Computed values

According to r²SCAN+rVV10, As$_2$Te$_3$ in Pnma has a magnetic moment of 0.00 μB/atom.
According to HSEsol, Ba$_3$Ge$_7$S$_{17}$ in P1 has a calculated band gap of 2.72 eV.
At the DFT-r2SCAN level, K2H4Si3B2O12 in Fdd2 shows an electronic permittivity by r2SCAN of 2.39.
According to DFT-PBE, Y2WO6 in C2/c has a volume of 13.2 Å³/atom. Experiment gives Y2WO6 (P212121) a volume of 12.98 Å³/atom (diffraction).
According to r²SCAN+U, CaNiO$_2$Cl in Cmcm (remark: the magnetic order is undecided) has a largest atomic moment of 0.94 μB, a magnetisation of 0.00 T and a lead of parallel spins over the best other order of -0.4 meV per magnetic atom.
According to DFT-r2SCAN, Tl$_2$SbAsO$_6$ in P-31c has a share of Tl s in the valence edge of 51 %.
According to DFT-HSE06, ilmenite-type NaNbO$_3$ has a formation energy of -2.60 eV/atom. When NaNbO3 (rhombic, Pbcm) is measured, the formation enthalpy is -1325 kJ/mol, or -2.747 eV/atom (298 K).
At the DFT-r2SCAN level, NaRhO$_3$ in Pnma shows a largest atomic moment of 0.83 μB, a magnetisation of 0.44 T, a size of the spin polarisation at Fermi level of 100 % and a lead of parallel spins over the best other order of 27 meV per magnetic atom.
At the DFT-r2SCAN level, NaLiReAl in P4/nmm (no spin) shows a bulk modulus of 43 GPa.
According to DFT-r2SCAN, Ag$_6$Mg$_3$F$_{10}$ in Cmmm has a magnetic moment of 0.00 μB/atom.
At the DFT-r2SCAN level, Mn$_2$FeTaO$_6$ in R3 shows a volume of 11.1 Å³/atom.
According to DD-RSH-CAM with spin-orbit coupling, RbCdP in P-6m2 has a calculated excess of the least direct gap over the band gap by DD-RSH-CAM of 0.10 eV.
At the r²SCAN+D4 level, GeTe in Pm-3m shows a magnetic moment of 0.00 μB/atom.
According to DFT-r2SCAN, tetragonal Pr$_2$MoO$_6$ in I4$_1$/acd has a formation energy of -3.10 eV/atom.
According to r²SCAN+rVV10, MgP$_2$O$_4$F$_4$ in C2/c has a magnetic moment of 0.00 μB/atom.
At the r²SCAN+U level, Ca4Mn3O7 in R3 shows a formation energy of -2.70 eV/atom.
At the r²SCANh level, CuPdF4 in P21 shows a calculated band gap of 2.16 eV.
According to DFT-HSE06, changchengite (BiIrS) has a calculated band gap of 1.44 eV.
According to DFT (LDA), Rb3Sc2CrO6 in C2/m (compare: mixture) has a volume in LDA of 13.24 Å³ per atom, a formation energy in LDA of -2.636 eV per atom and a largest moment on an atom in LDA of 2.34 μB.
According to DFT-PBE, ErAlO$_3$ in Pnma has a formation energy of -3.32 eV/atom.
At the HSEsol level, Cs2BiInCl6 in C2/m shows a calculated least direct gap of 2.22 eV, a density of 3.79 g/cm³ and an energy above competing phases of 81 meV/atom.
According to r²SCAN+U+rVV10, BaCrO$_3$ in Cc has a volume of 13.7 Å³/atom.
According to r²SCAN+rVV10, BaCd$_2$MnTe$_4$ in P3$_1$21 has a magnetic moment of 0.00 μB/atom.
According to DFT-HSE06, Al$_3$PS$_3$ in R-3m has a calculated band gap of 2.18 eV.